MnVSi2 (P21) by PET-OMat-S (machine-learned potential) => compression modulus 167 GPa
cubic platinum (#225), (001) face, 6.0-Å-thick slab by DFT-PBE => work function 5.7 eV [measured: Pt (fcc, Fm-3m): work function = 5.6 eV]
Si2CGe (Cm), Sb substituting for Ge (site 3 of 4), 1 in 8 by PET-OMAD-S (machine-learned potential) => energy of substitution 1.3 eV
cubic boron phosphide by DFT (LDA) => calculated widest gap in the density of states around EF 1.148 eV, calculated HOMO-LUMO energy gap ΔEHL 1.148 eV [measured: band gap = 2.0 eV (300 K)]
trigonal Y3Si2I (#164) by DFT-PBEsol => D(E) averaged from about 0.2 eV below to about 0.2 eV above EF 0.327 states/eV per atom, modulus of rigidity (Hill average) 26.64 GPa, modulus of elasticity (Hill average) 67.93 GPa, elastic constant C11 84.66 GPa, elastic constant C12 39.81 GPa, elastic constant C13 32.03 GPa
tetragonal mercury telluride (#119), (100) face, 11.8-Å-thick slab by DFT-PBEsol => work function 4.5 eV [measured: HgTe (F-43m): work function = 5.9 eV]
triclinic ordered Ge2Sn0.5Si0.5N4 (#1) by DFT-PBE => direction-averaged optical dielectric constant 6.012
sphalerite-type cadmium selenide, (110) face, 12.9-Å-thick slab by DFT-PBEsol => avg. NN distance rNN 2.593 Å, distance between the top and bottom atomic planes of the slab 11.15 Å, minimum nearest-neighbour distance 2.571 Å